GdBiCr2O6 (Pmc21) by HSE => computed electronic band gap 4.1 eV
disilver hydrogen phosphate (#31) by r²SCAN => computed electronic band gap 1.5 eV
AgZnAuI4 (#82) by r²SCAN => computed electronic band gap 1.9 eV
GaHf2SbO8 (Immm) by DD-RSH-CAM with spin-orbit coupling => computed electronic band gap 5.2 eV
In6Ga4Te25 (#83) by HSE => computed electronic band gap 1.5 eV
Tl2Ti2O7 (P21/c) by r²SCAN => computed electronic band gap 1.1 eV
Cs2RbTa3O6(BO3)2 (#8) by PBE0 => computed electronic band gap 5.1 eV
CuAsS (#44) by HSE => computed electronic band gap 0.5 eV
HfGe4S6 (#2) by an optimally tuned hybrid with spin-orbit coupling => computed electronic band gap 2.0 eV
BaPrCuS3 (#62) by r²SCAN+rVV10 (remark: 4f levels left out) => computed electronic band gap 1.3 eV [measured: band gap = 2.1 eV (powder)]
Al2Sn2O7 (#227) by HSE => computed electronic band gap 1.9 eV
BaCo(SO4)2 (#130) by r²SCAN+U => computed electronic band gap 4.2 eV
Zn5Be4Fe3Si6O24 (#1) by r²SCAN+U => computed electronic band gap 2.6 eV
magnesium telluride (#181) by HSE => computed electronic band gap 2.5 eV [measured: MgTe (F-43m): band gap = 3.6 eV]
vanadyl molybdate (#85) by r²SCAN => computed electronic band gap 1.2 eV [measured: band gap = 1.6 eV (photoacoustic spectroscopy)]
VFe4CoSi2 (#160) by r²SCAN => computed electronic band gap 0.0 eV